Computed values

PET-OMat-S (machine-learned potential) gives titanium trialuminide (space group P4/mmm) (remark: without LO-TO splitting) a top optical phonon of 312 cm-1.
DFT-PBE predicts that LaAl2Pb2 (space group P-3m1) has a Drude plasma energy (mean over directions) of 4.094 eV, a Drude plasma energy (in the basal plane) of 4.600 eV, a Drude plasma energy (along c) of 2.821 eV, a resistivity times mean free path, ρλ (mean over directions) of 20.17 10⁻¹⁶ Ω m², a resistivity times mean free path, ρλ (in the basal plane) of 16.78 10⁻¹⁶ Ω m² and a resistivity times mean free path, ρλ (along c) of 33.82 10⁻¹⁶ Ω m².
DFT-PBEsol predicts that Pr2CN2O2 (space group P-3m1) (remark: doubtful: the cell may not be fully relaxed) has a lattice constant a of 3.840 Å, a lattice constant c of 8.245 Å, a density of 5.579 g/cm³, a mean distance to the nearest neighbour of 1.847 Å, a shortest distance from Pr to its first shell of neighbours of 2.305 Å and a longest distance from Pr to its first shell of neighbours of 2.339 Å. Measurements on it find a = 3.914, c = 8.332 Å (powder X-ray diffraction).
DFT-PBEsol predicts that NaBaHfBiO6 (space group F-43m) has a density of 7.533 g/cm³, a mean distance to the nearest neighbour of 2.229 Å, a lattice constant a of 8.280 Å and a mean distance from the Hf site to its 6 nearest neighbours of 2.048 Å.
DFT-PBE gives Hg3AsBi (space group Cmme) (at the lattice parameters of Cd3AsBi) a computed band gap of 0.00 eV.
DFT-PBE gives CaNiOS (space group Pmmm) a density of states within about 0.2 eV of the Fermi level of 0.561 states/eV per atom, a mean Fermi velocity of 3.547 10⁵ m/s, a spin polarisation near the Fermi level of -59.86 % and a largest spin moment on one atom of 0.659 μB.
DFT-PBE predicts that TaPbSe2 (space group P-6m2) has a density of states within about 0.2 eV of the Fermi level of 0.442 states/eV per atom and a mean Fermi velocity of 4.951 10⁵ m/s.
DFT-r2SCAN gives GdGa3O6 (space group R3) a net moment of 0.70 μB/atom.
DFT-PBEsol predicts that SiSn (space group F-43m) (under 2 GPa pressure) has an enthalpy relative to the I-4m2 structure of -61.33 meV/atom.
DFT-PBE gives Ge2Si5C5 (space group Cm) (under 4 GPa pressure) (remark: doubtful: the cells may differ in a second way, such as a distortion that only some of them made, so their differences needn't come from the stated change) a density of states within about 0.4 eV of the Fermi level of 0.270 states/eV per atom.
rev-vdW-DF2 gives Ge2SbAlTe5 (space group P3m1) a lattice constant a of 4.186 Å, a lattice constant c of 16.86 Å, a density of 6.048 g/cm³ and a mean distance to the nearest neighbour of 2.911 Å.
DFT-PBEsol predicts that cubic strontium titanate (space group Pm-3m) has a density of 5.141 g/cm³, a mean distance to the nearest neighbour of 2.111 Å, a lattice constant a of 3.899 Å and a mean distance from the Ti site to its 6 nearest neighbours of 1.949 Å. Measurements on it find a density of 5.11 g/cm³ (cubic) and a = 3.905 Å (cubic perovskite, single crystal, XRD).
MACE-MPA-0 (machine-learned potential) predicts that ZrTaNb4N6 (space group P3m1) has a shear modulus (Hill average) of 162.4 GPa, a Young's modulus (Hill average) of 425.9 GPa, an elastic constant C11 of 628.5 GPa, an elastic constant C12 of 256.4 GPa, an elastic constant C13 of 224.6 GPa and an elastic constant C33 of 726.7 GPa.
DFT-PBEsol gives CaPd2Si2 (space group I4/mmm) (at the lattice parameters of EuPd2Si2) a density of states within about 0.2 eV of the Fermi level of 0.518 states/eV per atom.
DFT (LDA) predicts that Ca (space group Im-3m) has a density of states within about 0.2 eV of the Fermi level of 1.412 states/eV per atom, a mean Fermi velocity of 2.712 10⁵ m/s and an energy relative to the I4/mmm structure of 0.00 meV/atom.
r2SCAN+D3(BJ) predicts that bismuthinite (Bi2S3) (space group Pnma) (+2.4% biaxial strain in the (001) plane) has a lattice constant a of 11.62 Å, a lattice constant b of 4.077 Å, a lattice constant c of 10.90 Å, a density of 6.610 g/cm³, a mean distance to the nearest neighbour of 2.656 Å and a shortest distance from S to its first shell of neighbours of 2.601 Å. Experimentally, Bi2S3 (Pnma) has a = 11.316, b = 3.971, c = 11.178 Å (diffraction, on the paper's own axes). Experimentally, unstrained Bi2S3 (bismuthinite, Pnma) has a density of 6.78 g/cm³.
LAK predicts that HfAu2 (space group I4/mmm) has a density of states within about 0.2 eV of the Fermi level of 0.502 states/eV per atom and a mean Fermi velocity of 3.612 10⁵ m/s.
DFT-PBE gives IrCo5 (space group Amm2) (+2% biaxial strain in (100), no Poisson relaxation) a mean distance to the nearest neighbour of 2.528 Å, a shortest distance from Co to its first shell of neighbours of 2.507 Å and a longest distance from Co to its first shell of neighbours of 2.694 Å.
DFT-PBEsol predicts that Ti2MoRu (space group P4/mmm) has a density of 8.284 g/cm³, a mean distance to the nearest neighbour of 2.661 Å, a lattice constant a of 3.069 Å, a lattice constant c of 6.231 Å and a mean distance from the Ru site to its 8 nearest neighbours of 2.651 Å.
AM05 gives D019 Ti3Ga (space group P63/mmc) (uniaxially strained by +1.5% along [11-20], zero transverse strain) an energy relative to the unstrained cell of 1.757 meV/atom and a uniaxial stress, positive in tension of 2.690 GPa.
DFT-PBE gives ZnIn2O4 (space group Fd-3m) (on the lattice of ZnGa2O4) (remark: doubtful) a hole mass (harmonic mean over directions) of 1.500 m_e.
DFT (LDA) predicts that InAlN2 (space group P3m1) (uniaxial strain ε = -1% along [0001]) has a volume of 12.5 Å³/atom.
PET-MAD-S 1.6 (machine-learned potential) predicts that In2GaAlP4 (space group I-4) (+2% biaxial strain in the (100) plane, other dimensions held) has an energy relative to the unstrained cell of 8.940 meV/atom and a mean in-plane stress, positive in tension of 2.969 GPa.
DFT-PBEsol gives Zr5Sn3Se (space group P63/mcm) (+0.8% biaxial strain in the (0001) plane) a density of states within about 0.4 eV of the Fermi level of 0.476 states/eV per atom, an energy relative to the unstrained cell of 2.275 meV/atom and a mean in-plane stress, positive in tension of 2.173 GPa.
TPSS gives cubic lead hafnate a computed smallest direct gap of 2.473 eV. When PbHfO3 (perovskite, Pbam) is measured, the band gap is 3.4 eV (optical measurement).
DFT-PBEsol gives LiCaPb2 (space group F-43m) (on the lattice of LiCaIn2) a mean distance to the nearest neighbour of 3.105 Å and a mean distance from the Pb site to its 8 nearest neighbours of 3.105 Å.
DFT-r2SCAN gives PbSi5Ge4C2 (space group Cm) (+1% (001) biaxial strain) a density of states within about 0.4 eV of the Fermi level of 0.089 states/eV per atom, an energy relative to the unstrained cell of 2.343 meV/atom and a mean in-plane stress, positive in tension of 2.047 GPa.
MACE-MPA-0 (machine-learned potential) predicts that MnFeCo3Ni3 (space group R-3m) has a volume of 11.3 Å³/atom.
PBEsol+U gives SrEuMg4Sb4 (space group P2/m) a net moment of 0.70 μB/atom.
DFT-PBEsol gives KFeSe2 (space group C2/c) (-1.5% (001) biaxial strain) a lattice constant a of 7.009 Å, a lattice constant b of 11.35 Å, a lattice constant c of 5.448 Å, a density of 4.204 g/cm³, a mean distance to the nearest neighbour of 2.563 Å and a shortest distance from Se to its first shell of neighbours of 2.307 Å.
PET-MAD-S 1.6+D3(BJ) (machine-learned potential) predicts that ferroelectric LiTaO3 (space group R3c) (-0.75% uniaxial strain along [11-20]) has a volume of 10.3 Å³/atom. Experiment gives unstrained LiTaO3 (R3c) a volume of 10.57 Å³/atom (293 K, diffraction).
DFT-r2SCAN gives K2NiC2O6 (space group Fdd2) a net moment of 0.18 μB/atom.